First-principles data

r²SCAN gives NiAs-type nickel(II) telluride (under biaxial strain of +0.5% in the (0001) plane) a DOS within ~0.2 eV of EF of 0.604 states/eV per atom, a mean Fermi velocity ⟨vF⟩ of 4.855 10⁵ m/s, a strain-induced change in total energy of 0.541 meV per atom and a mean in-plane stress σ∥ (positive = tensile) of 0.956 GPa.

LDA gives trigonal NiPd (P-3m1, no. 164) a DOS within ~0.2 eV of EF of 2.007 states/eV per atom, a mean Fermi velocity ⟨vF⟩ of 2.029 10⁵ m/s, a spin polarisation near the Fermi level of -71.56 % and a maximum local spin moment of 0.779 Bohr magnetons.

GGA-PBE gives Sn2CSi (P3m1) a DOS within ~0.2 eV of EF of 0.413 states/eV per atom.

PW91 gives a 2D form of gallium(II) sulfide a conduction-band effective mass of 0.55 m₀.

r²SCAN predicts that RbFeF4 (P4/mmm) (+2% biaxial strain in the (001) plane) has a lattice strain Δd/d0 of the (001) planes of -0.972 %.

r²SCAN gives hexagonal CuPt (P-6m2, no. 187) (remark: doubtful: it includes the strain energy of another functional's geometry) an enthalpy of formation of -0.16 eV/atom.

GGA-PBE predicts that rhombohedral Sn3Ge3As8 (R3, no. 146) has a c44 of 12.88 GPa.

GGA-PBEsol predicts that zinc-blende titanium carbide has a Poisson's ratio (Hill) of 0.408, a longitudinal sound speed in the polycrystalline material of 7.522 km/s, an isotropic aggregate VS of 2.962 km/s and a θD from elastic constants of 426.4 K. In experiments on TiC (Fm-3m), the Poisson's ratio is 0.1908, the longitudinal speed of sound is 10.12 km/s (ceramic, ultrasonic pulse-echo), the transverse speed of sound is 6.1 km/s (ceramic, 96% dense, pulse-echo ultrasonic) and the Debye temperature is 916 K (single crystal).

GGA-PBE predicts that tetragonal LaLuAl2O6 (I-42m, no. 121) (under biaxial strain of -0.75% in the (001) plane) has a lattice strain Δd/d0 of the (001) planes of 0.572 %.

GGA-PBE gives Gd2CuO4 (I4/mmm) (-1.5% biaxial strain in the (001) plane) a maximum local spin moment of 6.766 Bohr magnetons, a strain-induced change in total energy of 7.874 meV per atom and a mean in-plane stress σ∥ (positive = tensile) of -6.217 GPa.

PET-OMat-S (machine-learned potential) gives RhCo2 (C2/m) (-3% uniaxial strain along [010]) a strain-induced change in total energy of 7.378 meV per atom and a uniaxial stress σ (positive in tension) of -6.981 GPa.

GGA-PBE gives tetragonal GaBP2 (P-4m2, no. 115) (using the AlBP2 cell parameters) a lowest optical phonon frequency at Γ (imaginary shown as negative) of 168.7 cm⁻¹.

LDA predicts that Ba2AlTaO6 (Fm-3m) (started as R-3) has a bulk modulus of 191 GPa.

HSE gives a 2D form of ZrPb3S8 a conduction band minimum below the vacuum level of 6.52 eV.

rev-vdW-DF2 gives PbGe2SnTe5 (P3m1) (+2% biaxial strain in the (0001) plane, other dimensions held) a strain-induced change in total energy of 5.940 meV per atom and a mean in-plane stress σ∥ (positive = tensile) of 1.605 GPa.

r²SCAN gives tetragonal Cs2ClBr (P4/mmm, no. 123) (under biaxial strain of +3.6% in the (001) plane) a V/N of 40.2 Å^3/atom.

HSE06@PBE gives cubic CdZnAl4O8 (F-43m, no. 216) a computed Eg (direct) of 4.747 eV.

r²SCAN+rVV10 gives monoclinic WTa3S3Se5 (Pm, no. 6) (remark: doubtful: it includes the strain energy of another functional's geometry) an enthalpy of formation of -0.96 eV/atom.

GGA-PBE gives trigonal GeSi3 (P3m1, no. 156) a V/N of 21.3 Å^3/atom.

GGA-PBEsol predicts that hexagonal cobalt(II) selenide (P63/mmc, no. 194) (uniaxial [0001] strain of -2.4%) has a mean transverse normal strain of 0.752 %.

GGA-PBE gives LaMn2Ge2 (I4/mmm) (+1.12% shear strain between [001] and [100]) a DOS within ~0.2 eV of EF of 0.665 states/eV per atom, a spin polarisation near the Fermi level of -32.11 %, a maximum local spin moment of 2.133 Bohr magnetons, a strain-induced change in total energy of 0.541 meV per atom and a shear stress τ of 0.873 GPa. In the lab, unstrained LaMn2Ge2 (I4/mmm) shows an ordered moment of 3 μB (for Mn, 2 K, neutron diffraction).

WC gives orthorhombic HfZr3O8 (Amm2, no. 38) (pressurized to 15 GPa) a conduction-band effective mass of 0.76 m₀.

GFN1-xTB (tight binding) predicts that InGa3AlP5 (R3m) (+1.5% biaxial strain in the (0001) plane) has a V/N of 23.3 Å^3/atom.

SevenNet-l3i5 (machine-learned potential) gives tetragonal HZO (P-4m2, no. 115) (pressurized to 3 GPa) a V/N of 11.3 Å^3/atom.

GGA-PBEsol predicts that GaAl4Sb5 (Imm2) has a longest Ga bond length in the first coordination shell of 2.657 Å.

r²SCAN gives FeCr2Se4 (C2/m) (-3% biaxial strain in the (010) plane) a computed E_gap of 0.00 eV.

GGA-PBEsol predicts that tetragonal K2TaSbO6 (P4/mmm, no. 123) (uniaxial [110] strain of +2%) has a conduction-band effective mass of 0.22 m₀.

SCAN gives B2 cobalt aluminide a DOS within ~0.2 eV of EF of 0.339 states/eV per atom.

GGA-PBEsol predicts that dolomite-type BaB2TiO6 (R-3, no. 148) (uniaxial [0001] strain of +2%) has a lowest optical phonon frequency at Γ (imaginary shown as negative) of 86.09 cm⁻¹, a mean high-frequency relative permittivity of 4.142, a directionally averaged long-wavelength refractive index of 2.035 and a double refraction (ne − no) of -0.251.

LDA gives orthorhombic tantalum pentoxide (Pmmn, no. 59) a computed Eg (direct) of 2.700 eV. Experiment gives Ta2O5 (Amm2) a band gap of 4.0 eV (powder, diffuse reflectance).

GGA-PBEsol predicts that trigonal MoCrC2 (P-3m1, no. 164) (using the MoVC2 cell parameters) has a computed E_gap of 0.00 eV.

GGA-PBE gives 2H-molybdenum ditelluride (P63/mmc, no. 194) (uniaxial [1-100] strain of +2.4%) a computed Eg (direct) of 0.875 eV. In experiments on unstrained MoTe2 (P63/mmc), the smallest direct gap is 1.06 eV (spectroscopic ellipsometry).